Calculated properties

We ran DFT (PBE) on MnPtGe (P63/mmc, #194) and found that its volume per atom is 15.2 Å^3/atom.
We ran LAK on rocksalt strontium monosulfide (Fm-3m, #225) (+3% uniaxial strain along [001]) and found that its volume per atom is 28.6 Å^3/atom. Experimentally, unstrained SrS (Fm-3m) has a volume of 27.14 Å³/atom (diffraction).
We ran PET-OMat-S (machine-learned potential) on BaFe2PAs (I4mm, #107) (+2.4% uniaxial strain along [110]) and found that its volume per atom is 19.4 Å^3/atom.
We ran DFT (PBE) on Ti4Si3Ge (P2/m, #10) (-0.5% biaxial strain in the (001) plane) and found that its volume per atom is 15.0 Å^3/atom.